Simulation summary

cubic intermetallic FeGa2 in Fm-3m by DFT (LDA) (remark: not the ground state; doubtful) -> average DOS within approximately ±0.4 eV of the Fermi level 0.924 states/eV per atom, Voigt–Reuss–Hill shear modulus 45.98 GPa, Hill-averaged Young's modulus 124.3 GPa, highest Γ-point phonon frequency of the simulation cell 278.2 cm⁻¹, νH 0.352, vL (polycrystal) 5.175 km s⁻¹
HfFe2Sn in Fm-3m by DFT-PBEsol -> average DOS within approximately ±0.4 eV of the Fermi level 0.536 states/eV per atom, highest Γ-point phonon frequency of the simulation cell 258.0 cm⁻¹
Zr5MoN6 in P-3m1 by DFT-PBEsol -> average DOS within approximately ±0.4 eV of the Fermi level 0.441 states/eV per atom, Voigt–Reuss–Hill shear modulus 143.5 GPa, Hill-averaged Young's modulus 367.9 GPa, second-order elastic constant C11 449.9 GPa, second-order elastic constant C12 178.2 GPa, second-order elastic constant C13 210.2 GPa
orthorhombic rhodium monoarsenide in Pnma by DFT-HSE06 -> average DOS within approximately ±0.4 eV of the Fermi level 0.323 states/eV per atom
tetragonal titanium tungsten molybdenum silicide TiWMo2Si8 in P4/mmm by r2SCAN+SOC -> average DOS within approximately ±0.4 eV of the Fermi level 0.212 states/eV per atom
monoclinic iron cobalt silicide Fe2CoSi in C2/m by DFT-r2SCAN -> average DOS within approximately ±0.4 eV of the Fermi level 0.741 states/eV per atom, DOS spin polarization near EF -37.23 %, highest Γ-point phonon frequency of the simulation cell 369.4 cm⁻¹, maximum spin magnetic moment on a single atom 2.641 μB
orthorhombic gallium aluminum arsenide Ga2AlAs3 in F222 by DFT-r2SCAN -> average DOS within approximately ±0.4 eV of the Fermi level 0.317 states/eV per atom, highest Γ-point phonon frequency of the simulation cell 298.1 cm⁻¹
monoclinic intermetallic NbRh in P2/m by vdW-DF3-opt2 -> average DOS within approximately ±0.4 eV of the Fermi level 0.981 states/eV per atom
hexagonal Si5C in P-6m2 by MVS -> average DOS within approximately ±0.4 eV of the Fermi level 0.092 states/eV per atom
RbF2 in I4/mmm by vdW-DF-cx (remark: doubtful: the average over energy may be far from the value at the Fermi level itself, and can even change the other way) -> average DOS within approximately ±0.4 eV of the Fermi level 0.898 states/eV per atom
tetragonal intermetallic ZnCd3Zr4Bi4 in I4mm by BEEF-vdW -> average DOS within approximately ±0.4 eV of the Fermi level 0.535 states/eV per atom
monoclinic Mg6Ga3Si2Ge in C2, -0.8% equibiaxial strain in (001) by DFT (LDA) -> average DOS within approximately ±0.4 eV of the Fermi level 0.217 states/eV per atom
monoclinic platinum nickel telluride PtNiTe4 in P2/m by vdW-DF3-opt1 -> average DOS within approximately ±0.4 eV of the Fermi level 0.497 states/eV per atom
cubic nickel palladium zinc arsenide NiPd3Zn4As4 in P-43m by HSEsol -> average DOS within approximately ±0.4 eV of the Fermi level 0.253 states/eV per atom
HfMoSn2S8 in C2/m, -0.75% biaxial strain in the (010) plane by optB88-vdW -> average DOS within approximately ±0.4 eV of the Fermi level 0.462 states/eV per atom, strain energy per atom 0.659 meV per atom, mean in-plane stress σ∥ (positive = tensile) -0.605 GPa
monoclinic Sc6Bi3TeSe2 in C2/m by DFT-r2SCAN -> average DOS within approximately ±0.4 eV of the Fermi level 0.525 states/eV per atom
tetragonal copper tin arsenide CuSnAs2 in I-42d by DFT-PBEsol -> average DOS within approximately ±0.4 eV of the Fermi level 0.446 states/eV per atom, Voigt–Reuss–Hill shear modulus 13.25 GPa, Hill-averaged Young's modulus 37.37 GPa, second-order elastic constant C11 76.21 GPa, second-order elastic constant C12 67.75 GPa, second-order elastic constant C13 62.84 GPa
tetragonal intermetallic MgZrZn in P4/nmm by DFT-HSE06 -> average DOS within approximately ±0.4 eV of the Fermi level 0.465 states/eV per atom
monoclinic In4AlAsN2Sb2 in Cm by DFT-r2SCAN -> average DOS within approximately ±0.4 eV of the Fermi level 0.130 states/eV per atom
orthorhombic intermetallic CoPt in Pmma by r2SCAN+rVV10 (remark: not the ground state) -> average DOS within approximately ±0.4 eV of the Fermi level 0.840 states/eV per atom, maximum spin magnetic moment on a single atom 2.190 μB [experiment: CoPt (P4/mmm): ordered moment 1.7 μB (powder, for Co, neutron diffraction)]
tetragonal barium strontium magnesium germanide BaSrMg2Ge2 in P4mm by optB86b-vdW -> average DOS within approximately ±0.4 eV of the Fermi level 0.157 states/eV per atom
cubic magnesium indium gallium sulfide MgInGa4S8 in F-43m by LAK -> average DOS within approximately ±0.4 eV of the Fermi level 0.182 states/eV per atom
Sr4Au4BiSb3 in P-43m by DFT-HSE06 -> average DOS within approximately ±0.4 eV of the Fermi level 0.038 states/eV per atom, ΔH_mix relative to SrAuBi (F-43m) and SrAuSb (F-43m) 1.528 meV per atom
monoclinic Hf2Ti4CN3 in C2 by DFT-PBEsol -> average DOS within approximately ±0.4 eV of the Fermi level 0.381 states/eV per atom, Voigt–Reuss–Hill shear modulus 143.3 GPa, Hill-averaged Young's modulus 348.8 GPa, highest Γ-point phonon frequency of the simulation cell 673.4 cm⁻¹, ΔH_mix relative to HfTi2N2 (Immm) and HfTi2C2 (Immm) -19.68 meV per atom, νH 0.217